Calculated properties

CoRh6Ni in #139 by PBEsol => volume 12.8 Å³/atom
FeCu2Ga in P4/mmm, on the lattice of FeNi2Ga by LDA => density of states within about 0.2 eV of the Fermi level 0.383 states/eV per atom, mean Fermi velocity 3.602 10⁵ m/s, spin polarisation near the Fermi level -36.90 %, largest spin moment on one atom 1.550 μB, orbital moment of the most magnetic element 0.031 μB
CrPt4CoP in #123 by PET-OMat-S (machine-learned potential) => volume 14.7 Å³/atom
C16H11BrO in #14, 3 GPa by TASK => hole mass (harmonic mean over directions) 2.851 m_e
Fe4CoPdMn2 in #139 by PET-OMat-S (machine-learned potential) => volume 11.7 Å³/atom
V8FeCoZn2 in #139 by PBEsol => magnetic moment 0.08 μB/atom
Sc2MnCuSi4 in #38 by PBEsol => formation energy -0.52 eV/atom
monoclinic Cu2SiS3, (001) plane strained biaxially by +3% by PET-OMat-S+D3(BJ) (machine-learned potential) => volume 17.7 Å³/atom
C6H2Cl2O4 in #14, (001) plane strained biaxially by +1% by HSE06+D3 => calculated smallest direct gap 2.059 eV, energy relative to the unstrained cell 0.124 meV/atom, mean in-plane stress, positive in tension 0.088 GPa
TiNiCu4Al2 in #47 by r2SCAN+rVV10 (remark: doubtful: it includes the strain energy of another functional's geometry) => formation energy -0.15 eV/atom
Ta2VFe3 in #166, (0001) plane strained biaxially by +1.5% by LDA => density of states within about 0.2 eV of the Fermi level 1.347 states/eV per atom, largest spin moment on one atom 0.000 μB
RuCu3Ga5 in #119, 20 GPa by PBEsol => calculated band gap 0.00 eV
MnTaSe3 in #11 by PBEsol+DMFT => largest lasting moment of a d shell in the paramagnet 3.811 μB, largest instantaneous moment of a d shell 3.942 μB
CdHg3Zn4S8 in #156 by r2SCAN => elastic Debye temperature 233.8 K
Sc5InN6 in #10 by HSEsol => calculated smallest direct gap 1.497 eV
In3Ga3Se4Te2, atomically thin sheet by PBE0@PBE (remark: doubtful) => electron affinity 3.64 eV
SrRuTeO6 in #162 by r2SCAN => volume 14.5 Å³/atom
SrLaZn2Si2 in #164 by PET-OMat-S (machine-learned potential) => volume 23.5 Å³/atom
Ni3AgSb2Bi in #8, uniaxial [001] strain of -1.5% by PET-MAD-S 1.6 (machine-learned potential) => energy relative to the unstrained cell 1.325 meV/atom, uniaxial stress, positive in tension -1.552 GPa
V11Co in #71, uniaxial [001] strain of -2.4% by r2SCAN => longest distance from V to its first shell of neighbours 2.633 Å, mean transverse strain 1.000 %
MgTaCo2 in #225 by PBEsol => elastic Debye temperature 406.2 K
orthorhombic Cu2ZnSiS4, uniaxial [010] strain of +4.5% by MACE-MPA-0 (machine-learned potential) => energy relative to the unstrained cell 9.298 meV/atom, uniaxial stress, positive in tension 3.572 GPa
B2 TiCu by MACE-MPA-0 (machine-learned potential) => volume 14.6 Å³/atom [experiment: TiCu (P4/mmm): volume = 14.08 Å³/atom (diffraction)]
wurtzite-stannite Cu2CdSiS4, 2.5 GPa by HSE06 => longest distance from Cd to its first shell of neighbours 2.540 Å, change in volume -3.123 %